DFT results

Task: estimate the DFT (PBEsol) result for GeBiF₅ in C2/c.
Answer: lowest Γ-point phonon frequency excluding acoustic modes (imaginary reported as negative) -114.9 1/cm, orientationally averaged electronic relative permittivity εr,∞ 3.059 and static refractive index n(0) averaged over directions 1.749

Task: estimate the DFT (PBEsol) result for titanium zinc nitride (Ti₃ZnN₂) in P6₃/mmc.
Answer: density of states within about 0.4 eV of the Fermi energy 0.492 states/eV per atom, shear modulus (VRH average) 117.3 GPa, E_VRH 288.3 GPa, C11 360.9 GPa, C12 81.57 GPa and C13 109.9 GPa

Task: estimate the TM result for Nb3V3Al2 in I4mm (remark: doubtful: the cell isn't fully relaxed).
Answer: density of states within about 0.4 eV of the Fermi energy 0.808 states/eV per atom and energy of mixing ΔE_mix (reference states: V₃Al and Nb₃Al, both in space group P4/mmm) 44.88 meV per atom

Task: estimate the MS2 result for YZnGa in P63mc.
Answer: density of states within about 0.2 eV of the Fermi energy 0.188 states/eV per atom

Q: What does DFT (r2SCAN) give for FePt2Ni in P4/mmm (+0.5% biaxial strain in the (001) plane)?
A: The out-of-plane strain ε⊥ for the (001) orientation is -0.588 %.

Q: What does DFT-LDA give for sodium lithium tantalum sulfide (Na₂LiTaS₄) in P4̄2m (+2% uniaxial strain along [100])?
A: The total energy per atom referenced to zero strain is 0.874 meV per atom and the uniaxial tensile stress (negative in compression) is 0.528 GPa.

Task: estimate the DFT-LDA result for Pd3AuZn4 in P4/mmm.
Answer: calculated energy band gap 0.00 eV

Q: What does HSE06+D3(BJ) give for NbBSe in R-3m?
A: The formation energy from the elements is -1.00 eV per atom.

Q: What does DFT (PBEsol) give for In₃As₂Sb in P3m1?
A: The calculated energy band gap is 0.00 eV.

Q: What does r2SCAN+rVV10 give for lead oxide (PbO) in Pnma (-3% biaxial strain in the (100) plane, other dimensions held) (remark: doubtful)?
A: The maximum first-shell bond length around lead is 2.435 Å.

Task: estimate the DFT (r2SCAN) result for Li2ZnSiSe2S2 in C2.
Answer: bulk modulus K 44 GPa

Q: What does PET-OMAD-S (machine-learned potential) give for Ge₃Si₁₁ in R3m?
A: The shear modulus (VRH average) is 48.21 GPa, the E_VRH is 121.2 GPa, the C11 is 155.4 GPa, the C12 is 51.77 GPa, the C13 is 42.61 GPa and the C33 is 163.8 GPa.

Task: estimate the DFT (PBEsol) result for barium aluminum oxide (BaAl₂O₄) in C2 (-2.4% uniaxial strain along [001]).
Answer: mean transverse strain ε_trans 0.970 %

Q: What does DFT (PBEsol) give for ordered Cd₀.₁₂₅Zn₀.₈₇₅S₀.₆₂₅Se₀.₃₇₅ in P3m1?
A: The conduction-band effective mass is 0.14 mₑ.

Q: What does vdW-DF3-opt2 give for Zr3Ti6C2N in C2/m?
A: The density of states within about 0.4 eV of the Fermi energy is 0.858 states/eV per atom.

Task: estimate the MACE-MPA-0 (machine-learned potential) result for intermetallic CaLaPd in I4mm.
Answer: formation energy from the elements -0.49 eV per atom

Task: estimate the DFT (r2SCAN) result for intermetallic SrMgScPt₂ in I4̄m2.
Answer: formation energy from the elements -0.99 eV per atom

Q: What does TM give for Cu₂Si₂S₃O₃ in Pmm2 (remark: doubtful: it includes the strain energy of another functional's geometry)?
A: The formation energy from the elements is -1.02 eV per atom.

Task: estimate the DFT-LDA result for sodium molybdenum indium fluoride (NaMoIn₂F₆) in Fm3̄m.
Answer: highest spin magnetic moment among all atomic sites 2.875 Bohr magnetons

Task: estimate the MACE-MPA-0 (machine-learned potential) result for intermetallic MoNi₃ in R3̄m.
Answer: lowest Γ-point phonon frequency excluding acoustic modes (imaginary reported as negative) 73.71 1/cm

Q: What does DFT (r2SCAN) give for calcium rhodium boride (CaRh₂B₂) in Fddd?
A: The volume per atom is 14.4 Å³ per atom.
In the lab, CaRh2B2 (Fddd) shows a volume of 14.29 Å³/atom (diffraction).

Task: estimate the DFT (r2SCAN) result for zirconium palladium nickel germanide (ZrPdNiGe) in F4̄3m.
Answer: calculated energy band gap 0.00 eV

Q: What does Stillinger-Weber (force field) give for Cd₅ZnSeS₃Te₂ in Cm?
A: The lowest Γ-point phonon frequency excluding acoustic modes (imaginary reported as negative) is 67.15 1/cm.

Q: What does PBE0-1/3+SOC give for ordered Cs₀.₅Rb₀.₅GeF₃ in Pm?
A: The lowest Γ-point phonon frequency excluding acoustic modes (imaginary reported as negative) is 37.24 1/cm.